First-principles data

Ba2ZrTiO6 in Fm-3m by r2SCAN0 => calculated energy gap 4.88 eV [expt.: Ba2ZrTiO6 (alloy, Pm-3m): band gap = 3.3 eV (diffuse reflectance)]
AlBN2 in Pmc21 by DFT-HSE06 => calculated energy gap 5.36 eV
CaAgP in P-62m by DFT-HSE06 (remark: doubtful: the step to a band edge, which was taken from another method's bands, may not hold here) => calculated energy gap 0.00 eV
1T-SnSe2, two-dimensional (2D) nanosheet, 1 layer by HSE06@PBE => calculated energy gap 1.38 eV [expt.: bulk SnSe2 (1T layered hexagonal (trigonal), P-3m1): band gap = 1.0 eV (optical absorption)]